Calculated properties

Sr4P3 (space group I-43d); DFT-PBE (remark: without LO-TO splitting); highest zone-center phonon 223 cm-1
CdK2SiSe4 (space group I-4), +1.5% uniaxial strain along [110], other dimensions held; PET-OMAD-S (machine-learned potential) (remark: without LO-TO splitting); highest zone-center phonon 403 cm-1
Ga2CoFe (space group P21); SevenNet-l3i5 (machine-learned potential) (remark: without LO-TO splitting); highest zone-center phonon 271 cm-1
BiAgO2 (space group R-3m), +1.5% biaxial strain in the (0001) plane; DFT-r2SCAN (remark: without LO-TO splitting); highest zone-center phonon 547 cm-1
SnK2GeI6 (space group Pm); PET-MAD-S 1.6 (machine-learned potential) (remark: without LO-TO splitting); highest zone-center phonon 167 cm-1
ZnMgPI (space group P3m1), +1.6% biaxial strain in the (0001) plane; DFT-PBE (remark: without LO-TO splitting); highest zone-center phonon 350 cm-1
ZnCaO2 (space group P3m1); BLYP (remark: without LO-TO splitting); highest zone-center phonon 488 cm-1
AlYPAs (space group R3m); DFT (LDA) (remark: without LO-TO splitting); highest zone-center phonon 358 cm-1
alpha2-GaTi3, +1.5% biaxial strain in the (0001) plane, other dimensions held; PET-OMat-S (machine-learned potential) (remark: without LO-TO splitting); highest zone-center phonon 260 cm-1
ZnSe (zinc(II) selenide) (space group P63mc), on the lattice of ZnS; revPBE+D3(BJ) (remark: without LO-TO splitting); highest zone-center phonon 293 cm-1 [measured: unstrained ZnSe (zinc blende, F-43m): highest zone-centre phonon = 205 cm⁻¹ (powder, 300 K, Raman scattering)]
Zn5C2Te (space group P-62m), -1% biaxial strain in the (0001) plane; DFT-PBE (remark: without LO-TO splitting); highest zone-center phonon 758 cm-1
SbVC2 (space group R3m); r²SCAN+rVV10 (remark: without LO-TO splitting); highest zone-center phonon 733 cm-1
LaZnKH6 (space group P3m1), +1.5% shear strain between [0001] and [1-100]; DFT-PBEsol (remark: without LO-TO splitting); highest zone-center phonon 1306 cm-1
Sn5Te4 (space group I4/mmm); DFT-PBEsol (remark: doubtful: it relaxed to a cell whose proportions differ from the given one's by over 8%; without LO-TO splitting); highest zone-center phonon 120 cm-1
NbZrHf2Se8 (space group P-4m2); MACE-MPA-0 (machine-learned potential) (remark: without LO-TO splitting); highest zone-center phonon 204 cm-1
ScSbSe2Te, two-dimensional crystal, +0.5% biaxial strain in its plane; PET-OMat-S+D3(BJ) (machine-learned potential) (remark: without LO-TO splitting); highest zone-center phonon 266 cm-1